Simulation summary

Au$_{3}$Fe (space group Pmmn) by AM05 → density of states within about 0.2 eV of the Fermi level 0.876 states/eV per atom, spin polarisation near the Fermi level -65.44 %, largest spin moment on one atom 3.094 μB [experiment: Au3Fe (alloy, Fm-3m): ordered moment = 3 μB (for Fe, SQUID magnetometry)]
CaO$_{6}$PbTi$_{2}$ (space group Pmm2) by PET-OMat-S (machine-learned potential) → shear modulus (Hill average) 36.69 GPa, Young's modulus (Hill average) 93.38 GPa, Poisson's ratio (Hill average) 0.273, longitudinal speed of sound in a polycrystal 4.680 km/s, transverse speed of sound in a polycrystal 2.617 km/s, elastic Debye temperature 363.3 K